Computed values

ZnMg$_{2}$O$_{3}$ (P-3m1) | rMS-RPBEl | calculated smallest direct gap: 3.264 eV
cubic inverse perovskite Ca$_{3}$GeO, under 4 GPa | hybrid DFT (HSE06) | calculated smallest direct gap: 0.444 eV | median energy of the optical transitions: 3.235 eV [experimental value: Ca3GeO (Imma) at ambient pressure: band gap 0.8 eV (powder, diffuse reflectance)]
Al$_{3}$GaInY$_{2}$Sb$_{7}$ (Cm) | LAK | calculated smallest direct gap: 0.326 eV
HfMo2S8 (P-3m1) | HSE06+D3 | calculated smallest direct gap: 1.291 eV | hole mass (harmonic mean over directions): 0.775 m_e
brownmillerite-type In$_{2}$Sr$_{2}$O$_{5}$ | GW (G0W0 from r2SCAN) | calculated smallest direct gap: 2.307 eV
GaAsAl4N2P4 (Cm), on the lattice of InGaAl4N2P4 | hybrid DFT (HSE06) | calculated smallest direct gap: 1.468 eV
ordered PbS$_{0.4}$Se$_{0.4}$Te$_{0.2}$ (C2/m), uniaxial ε_[010] = -2.25%, ε$_{⊥}$ = 0 | GW (G0W0 from HSE06) | calculated smallest direct gap: 0.732 eV
VLi$_{3}$O$_{4}$ (P2/c), uniaxial ε_[010] = -3%, ε$_{⊥}$ = 0 | DFT (PBEsol) | calculated smallest direct gap: 2.349 eV [experimental value: unstrained VLi3O4 (Pmn21): optical gap 3.87 eV (single crystal, UV-visible transmission edge)]
AgLa$_{5}$S$_{8}$ (I-4) | hybrid DFT (HSE06) | calculated smallest direct gap: 2.715 eV
C$_{15}$H$_{7}$Cl$_{2}$N$_{4}$O$_{2}$ (P2$_{1}$/c), under 1 GPa | HSE06+D3(BJ) | calculated smallest direct gap: 0.770 eV | hole mass (harmonic mean over directions): 1.445 m_e
CsCl-type CaO | r2SCAN50 | calculated smallest direct gap: 8.397 eV [experimental value: CaO (phase not stated): smallest direct gap 6.88 eV (2 K, at X)]
Pb2YNbO6 (C2/m), +1.6% biaxial strain in the (001) plane | DFT (PBEsol) | calculated smallest direct gap: 2.078 eV
SnRb$_{2}$H$_{5}$F (I4mm) | DFT (LDA) | calculated smallest direct gap: 1.930 eV
COS (R3m) | HSE06+D3(BJ) | calculated smallest direct gap: 6.249 eV | shear modulus (Hill average): 3.25 GPa | Young's modulus (Hill average): 8.23 GPa | elastic constant C11: 9.09 GPa | elastic constant C12: 3.94 GPa | elastic constant C13: 0.81 GPa
Ca$_{3}$GeO$_{5}$ (P-43m) | HSEsol | calculated smallest direct gap: 4.032 eV
BiSe$_{2}$ (C2/m) | HSE06+D3(BJ) | calculated smallest direct gap: 1.323 eV
Ne (P6$_{3}$/mmc) | r2SCAN+D3(BJ) | calculated smallest direct gap: 13.25 eV [experimental value: Ne (solid, Fm-3m): band gap 21.4 eV (between occupied and unoccupied single-particle bands)]
AuYSrS$_{3}$ (P2$_{1}$/m) | DFT (r2SCAN) | calculated smallest direct gap: 0.354 eV
LaAsO$_{4}$ (I4$_{1}$/amd), constrained to the LaVO$_{4}$ lattice | DD-r2SCANH | calculated smallest direct gap: 7.508 eV
Ga$_{3}$Ca$_{3}$Si$_{2}$SbO$_{14}$ (P321) | hybrid DFT (HSE06) | calculated smallest direct gap: 5.626 eV
gamma-Si$_{3}$N$_{4}$ (Fd-3m), -0.8% uniaxial strain parallel to [110] | DFT (LDA) | calculated smallest direct gap: 3.220 eV [experimental value: unstrained Si3N4 (c (cubic), Fd-3m): band gap 4.8 eV]
BiAgBa (P6$_{3}$/mmc) | PBE0 (remark: doubtful: the k-points may have missed a band edge, or a crossing of bands) | calculated smallest direct gap: 0.493 eV
anti-Ruddlesden–Popper Ca4As2O (I4/mmm), -1.5% biaxial strain in the (100) plane | hybrid DFT (HSE06) | calculated smallest direct gap: 2.146 eV | energy relative to the unstrained cell: 5.056 meV/atom | mean in-plane stress, positive in tension: -2.344 GPa
BiBa$_{2}$Li$_{2}$Sb (Imma), +1% (001) biaxial strain | evGW@r2SCAN | calculated smallest direct gap: 0.921 eV
orthorhombic BaSi$_{2}$ (Pnma) | hybrid DFT (HSE06) | calculated smallest direct gap: 1.484 eV [experimental value: BaSi2 (Pnma): smallest direct gap 1.39 eV (film, 500 nm, 295 K, direct absorption edge from photocurrent spectrum)]
InS (P6$_{3}$/mmc), under 2 GPa | HSE06+D3 | calculated smallest direct gap: 1.805 eV | hole mass (harmonic mean over directions): 0.355 m_e [experimental value: InS (Pnnm) at ambient pressure: smallest direct gap 2.45 eV (single crystal, 290 K, electroreflectance)]
YKCs$_{2}$Br$_{6}$ (Fm-3m), +1.2% (001) biaxial strain | AM05 | calculated smallest direct gap: 4.279 eV
ordered Mg$_{0.5}$Zn$_{0.5}$S (R3m) | GW (G0W0 from HSE06) | calculated smallest direct gap: 4.310 eV
NiSrO$_{3}$ (P6$_{3}$mc), -0.75% (11-20) biaxial strain | SCAN0 | calculated smallest direct gap: 4.260 eV
ordered Ga$_{0.5}$Al$_{0.5}$P$_{0.5}$Sb$_{0.5}$ (Pmc2$_{1}$) | hybrid DFT (HSE06) | calculated smallest direct gap: 0.922 eV
C6H28N6S6Ge2 (P-1) | hybrid DFT (HSE06) | calculated smallest direct gap: 3.831 eV
KSeO4 (P-1), +2.25% uniaxial strain along [100] | hybrid DFT (HSE06) | calculated smallest direct gap: 5.699 eV | energy relative to the unstrained cell: 0.324 meV/atom | uniaxial stress, positive in tension: 0.366 GPa